Simulation summary

Mn₄Fe₂GaGe (space group Pmmm)
functional: r2SCAN
net magnetization: 1.83 μ_B/atom

NiTa2O6 (space group P-421m)
functional: HSE06
net magnetization: 0.22 μ_B/atom

Co₄Ga₃Ge (space group R3̄m)
functional: PBEsol
net magnetization: 0.21 μ_B/atom

MnCo₄Te₆ (space group R3̄), biaxial ε_∥ = -1%, (0001) plane
functional: r2SCAN
remark: not the ground state
net magnetization: 0.66 μ_B/atom

PtCoNi (space group P3m1)
functional: HSE06
net magnetization: 1.03 μ_B/atom

MnAu2Ag6 (space group P-1)
functional: WC
net magnetization: 0.47 μ_B/atom

VSi₂C₃ (space group Cmc2₁), lattice fixed to that of MoSi₂C₃
functional: HSE06
net magnetization: 0.17 μ_B/atom

LiSc₂OsO₆ (space group P2₁/c), biaxial ε_∥ = +1.5%, (001) plane
functional: PBEsol
net magnetization: 0.30 μ_B/atom

CaMnO2 (space group P4/mmm), spins up-down-up-down
functional: WC
net magnetization: 0.00 μ_B/atom

TaCo₅ (space group C2/m)
functional: PBEsol
net magnetization: 0.83 μ_B/atom

MnPt₄Ni₃ (space group I4/mmm)
functional: r2SCAN
remark: doubtful
net magnetization: 0.98 μ_B/atom

SmCoGe (space group P4/nmm), lattice fixed to that of SmCoSi
functional: mBEEF
net magnetization: 2.11 μ_B/atom

FePdPt₂Ni₄ (space group P4̄m2)
functional: PBEsol+SOC
net magnetization: 0.80 μ_B/atom

SrCuMnGe₂ (space group F222), I4̄m2 ordering
functional: HSE06
net magnetization: 0.80 μ_B/atom

Fe₃Sn (space group P6₃/mmc), +1% [11̄00] uniaxial strain, lateral dimensions fixed
functional: r2SCAN
net magnetization: 1.90 μ_B/atom
experimental value: Fe3Sn (P63/mmc): net moment = 1.7 μB/atom (at 2 K, by SQUID magnetometry, on a single crystal)

Ni₅Pd (space group P4/mmm)
functional: r²SCAN+SOC
net magnetization: 0.65 μ_B/atom